Computed values

## triclinic TaNbAgF12 (P1)
SG4 results
remark: doubtful: it includes the strain energy of another functional's geometry
formation enthalpy: -2.65 eV atom⁻¹

## hexagonal HfRh3Ge2 (P63/mmc), neutral rhodium self-interstitial (Rh_i), 36-site supercell, all Δμ = 0 relative to the elemental phases
r²SCAN results
E_f: 1.87 eV

## orthorhombic La2Zn3Ge (Pmm2), silver-on-zinc substitution (Ag_Zn) (next to 2 Ge and 1 Zn), substitution level 1/12
r²SCAN results
substitutional energy: 0.27 eV

## tetragonal MgRh2Si (P4/mmm)
HSE06 results
density of electronic states g(E) within roughly 0.4 eV on either side of the Fermi level: 0.269 states/eV per atom

## Ge6SiC (R3m), (11-20) surface, 5.7 Å film
HSE06 results
calculated VBM–CBM gap: 0.00 eV

## Hg3TeSe2 (Cmc21)
GGA-PBEsol results
formation enthalpy: -0.17 eV atom⁻¹

## tetragonal Nb2Co2GaSb (I-42d)
r²SCAN results
volume: 16.3 Å3/atom

## trigonal CaCoTeO6 (P312), neutral lithium interstitial (Li_i), 27 atoms/cell
r2SCAN+rVV10 results
total spin magnetic moment of the cell: 2 Bohr magnetons

## 1T-ZrTe2 (P-3m1), Pb substituting for Zr, 1 in 9
r2SCAN+D3(BJ) results
density of electronic states g(E) within roughly 0.4 eV on either side of the Fermi level: 0.330 states/eV per atom

## GeBi4Te7 (P-3m1), P substituting for Bi (site 2 of 2), 1 in 12
DD-r2SCANH results
calculated largest Eg near the Fermi energy: 0.817 eV
calculated energy separation between the highest filled and lowest empty states: 0.817 eV
experimental value: undoped GeBi4Te7 (P-3m1): band gap 0.21 eV (powder, temperature dependence of resistivity in the intrinsic region)

## tetragonal Hf5ScRu4Ni2 (I4/mmm)
GGA-PBEsol results
formation enthalpy: -0.62 eV atom⁻¹

## Ga6AlP3As4 (Cm), neutral As vacancy (site 1 of 4), 42-atom cell, from the pure elements
PET-OMat-S (machine-learned potential) results
E_f: 2.80 eV